Calculated properties

Crystal  Symmetry  Case  Functional  Result  experiment
Y2HfO5  Cmcm, orthorhombic  -  HSE  lattice contribution to the a-axis thermal conductivity at 300 K (HSE06 + BTE) 11.99 W/m·K; BTE-calculated LTC along the b axis at 300 K using HSE06 8.10 W/m·K; component of the lattice thermal conductivity tensor along c at 300 K (DFT-HSE06, BTE) 12.78 W/m·K; phonon mean free path at 50% cumulative lattice thermal conductivity at 300 K (BTE, HSE06) 61.3 nm; directionally averaged lattice thermal conductivity κL of the isotopically pure crystal at 300 K from the HSE06 phonon BTE 10.98 W/m·K; relative weight of the four-phonon channel in the scattering of phonons that carry heat, from HSE06-based Boltzmann transport at 300 K 4.7 %  -
Lu2ZnS4  P3m1  -  HSE  theoretical band gap Eg 1.96 eV  Lu2ZnS4 (olivine type, Pnma): band gap 3.7 eV
LiMgMn2GeAs  Pmma, orthorhombic  -  r²SCAN  net spin moment 0.00 μB/atom  -
NaMgPd3Hg4  P6/mmm, hexagonal  -  r²SCAN  formation energy -0.28 eV atom⁻¹  -
CH2 (polythene)  P21/m, monoclinic  -  HSE06+D3  theoretical band gap Eg 7.76 eV  -
Ba3O  P63/mcm, hexagonal  -  r2SCAN+rVV10  net spin moment 0.28 μB/atom  -
NiZn2Ga  P63/mmc, hexagonal  -  r²SCAN  smallest principal value of the phonon-limited resistivity tensor at 300 K 6.36 μΩ·cm  -
KBaYMoO6  F-43m, cubic  temperature: 900, bands: hse06, carriers: electrons, doping: 19  strained cells' stresses (r2SCAN)  longitudinal modulus used as AMSET input 250 GPa  -
Sn4SiTe5  R3m  -  HSE  theoretical band gap Eg 0.36 eV  -
BiCuSn3Se5  P3m1, trigonal  -  r²SCAN  incompressibility 54 GPa  -
MnP-type IrSi  Pnma  -  r²SCAN  volume per atom 14.1 Å3/atom  volume 13.99 Å³/atom (diffraction)
CdZnO2  Pmn21  -  a switching path (energies and Berry phases in r2SCAN)  intrinsic coercive field 9.5 MV/cm  -